Computed values

- La2NiCu3 (space group Pmm2): PET-OMat-S (machine-learned potential) V/N 20 Å^3/atom
- L12 yttrium trialuminide: mBEEF ΔHf -0.4 eV per atom; vs lab value: YAl3 (P63/mmc): formation enthalpy -186 kJ/mol, or -0.481 eV per atom (give or take 0.019, at 298 K, by high-temperature Calvet calorimetry)